DFT results

According to GGA-PBEsol, Al3 As2 P1 (space group P3m1, #156) has a wavenumber of the lowest-lying optical phonon at the Brillouin zone centre (negative if imaginary) of 65.38 1/cm and a one-third of the trace of the high-frequency dielectric tensor of 9.108.
According to PET-OMat-S (machine-learned potential), chromium hafnium aluminum nitride (Cr$_2$HfAlN$_4$) (space group P2/m, #10) has a cell volume per atom of 10 Å³ per atom.
At the GGA-PBE level, indium gallium oxide (InGaO$_3$) (space group I4/mcm, #140) shows a ΔE$_f$ of -1.4 eV atom⁻¹.
At the rev-vdW-DF2 level, WMo2 (space group Fmmm) (-2% biaxial strain in the (100) plane) shows a cell volume per atom of 15 Å³ per atom.
According to GGA-PBEsol, alpha-cristobalite GeO2 (space group P41212) (+1.6% biaxial strain in the (110) plane, other dimensions held) has a strain energy of 0.517 meV atom⁻¹ and a half-trace of the in-plane stress tensor (compression negative) of 0.727 GPa.
At the GGA-PBEsol level, tungsten molybdenum oxide (W$_2$MoO$_9$) (space group Cmmm, #65) (-1% uniaxial strain along [010]) shows a maximum first-shell bond length around oxygen of 1.911 Å and a strain averaged over the two transverse directions of 0.139 %.
At the GGA-PBE level, HfZrTi2O8 (space group Pmmm) shows a unit cell dimension a of 3.124 Å, a unit cell dimension b of 6.733 Å, a cell length c of 6.769 Å, a ρ of 5.755 g/cm3, an average nearest-neighbour interatomic distance of 2.018 Å and a shortest bond length from O to its first coordination sphere of 1.985 Å.
At the LDA level, nickel tin antimonide (Ni$_9$Sn$_2$Sb) (space group I4/mmm, #139) (+1.5% uniaxial strain along [100]) (remark: doubtful: the average over energy may be far from the value at the Fermi level itself, and can even change the other way) shows a near-Fermi-level density of states (DOS, window half-width ≈ 0.4 eV) of 0.900 states/eV per atom.
At the PET-OMat-S (machine-learned potential) level, intermetallic Ag$_2$PdSn (space group P3m1, #156) shows a bulk modulus K of 77 GPa.
At the PBE+U level, Co2Bi2Cr2O9 (space group P21/c) shows a net magnetization of 0.0 μ_B/atom.
According to PBE+D3(BJ), ordered In$_{0.5}$Ga$_{0.5}$Se (space group R3m, #160) (+3.6% uniaxial strain along [11-20]) has a cell volume per atom of 27 Å³ per atom.
At the GGA-PBE level, Al1 C2 N1 (space group Pmm2, #25) shows a calculated E$_g$ of 0.0 eV.
According to HSE06@PBE, ordered Cd$_{0.5}$Zn$_{0.5}$S (space group R3m, #160) (+2.25% shear strain between [11-20] and [1-100]) has a calculated E$_g$ of 2.2 eV.
According to GW (G₀W₀@PBE), ordered AlTe$_{0.25}$Se$_{0.25}$S$_{0.5}$ (space group P3m1, #156) has a calculated E$_g$ of 1.2 eV.
According to GGA-PBEsol, a 2D slab of tantalum molybdenum telluride (TaMoTe$_4$) has a work function φ of 4.8 eV.
According to HSE06+D3(BJ), As1 B3 Sb2 (space group Imm2, #44) (+1.5% biaxial strain in the (001) plane, other dimensions held) has a calculated E$_g$ of 1.3 eV.
According to PET-OMAD-S (machine-learned potential), rock-salt SnTe (space group Fm-3m) has a cell volume per atom of 31 Å³ per atom. As measured, SnTe (Fm-3m) has a volume of 31.11 Å³/atom (diffraction).
According to GGA-PBE, ordered Mg$_{0.5}$Cd$_{0.5}$TiO$_3$ (space group R3, #146) (+2.4% uniaxial strain along [1-100], other dimensions held) has an average nearest-neighbour interatomic distance of 1.947 Å, a shortest bond length from Cd to its first coordination sphere of 2.234 Å and a maximum first-shell bond length around cadmium of 2.479 Å.
At the PET-OMat-S (machine-learned potential) level, As3 B1 Ga6 Sb4 (space group R3m, #160) shows a cell volume per atom of 26 Å³ per atom.
At the PBE0 level, cadmium nickel chloride (CdNiCl$_4$) (space group C2/m, #12) (-2.4% uniaxial strain along [010]) shows a calculated E$_g$ of 5.0 eV.
According to GGA-PBE, strontium iron niobium oxide (Sr$_2$FeNbO$_6$) (space group P4/mmm, #123) has a near-Fermi-level density of states (DOS, window half-width ≈ 0.2 eV) of 0.271 states/eV per atom and a maximum site-projected spin moment of 3.258 Bohr magnetons.
According to PET-OMAD-S (machine-learned potential), anticotunnite Na$_2$S has a cell volume per atom of 21 Å³ per atom. Experimentally, Na2S (Fm-3m) has a volume of 23.39 Å³/atom (diffraction).
According to PBE0, intermetallic LuNiBi (space group F$\bar{4}$3m, #216) (on the lattice of LuNiSb) has a net magnetization of 0.0 μ_B/atom.
According to r²SCAN, ordered Hf$_{0.5}$Ti$_{0.5}$O$_2$ (space group I$\bar{4}$m2, #119) (-1.2% biaxial strain in the (001) plane) has a calculated E$_g$ of 2.8 eV. Measurements on Hf0.5Ti0.5O2 (orthorhombic, Pbcn) find an optical gap of 3.42 eV (film, as deposited, indirect allowed transition, XPS Hf:Ti 0.48:0.52, optical absorption).
At the PET-OMat-S (machine-learned potential) level, nickel telluride (NiTe$_2$) (space group P6$_3$/mmc, #194) (remark: doubtful: it includes the strain energy of another functional's geometry) shows a total-energy difference E − E_Pa$\bar{3}$ of 94.14 meV atom⁻¹.
At the GFN1-xTB (tight binding) level, willemite-II Si$_3$N$_4$ (-1% biaxial strain in the (111) plane) shows a strain energy of 2.855 meV atom⁻¹ and a half-trace of the in-plane stress tensor (compression negative) of -4.439 GPa.
At the rVV10 level, Al2 B2 N3 P1 (space group P$\bar{6}$m2, #187) (remark: without LO-TO splitting) shows an ω$_{max}$(Γ) of 1064 1/cm.
At the rSCAN level, Ge1 Pt1 Si1 (space group I$\bar{4}$m2, #119) (remark: doubtful: it includes the strain energy of another functional's geometry) shows a ΔE$_f$ of 0.0 eV atom⁻¹.
According to GGA-PBEsol, beta-NaS (-1.5% biaxial strain in the (11-20) plane) has a cell volume per atom of 21 Å³ per atom. As measured, unstrained NaS (R-3m) has a volume of 26.23 Å³/atom (diffraction).
According to PBE+D3(BJ), As1 Cl1 Cu1 Ga1 (space group R3m, #160) has a ρ of 5.686 g/cm3, an average nearest-neighbour interatomic distance of 2.527 Å, a unit cell dimension a of 3.097 Å, a cell length c of 25.69 Å and an average Ga-site bond length (6 nearest neighbors) of 2.519 Å.
According to GGA-PBEsol, ordered Sn$_{0.2}$Si$_{0.8}$C (space group I$\bar{4}$m2, #119) (-3% biaxial strain in the (100) plane) has an electron band mass of 0.37 mₑ.
According to MACE-MPA-0 (machine-learned potential), intermetallic TiTaAl$_4$ (space group Imma, #74) has a ΔE$_f$ of -0.3 eV atom⁻¹.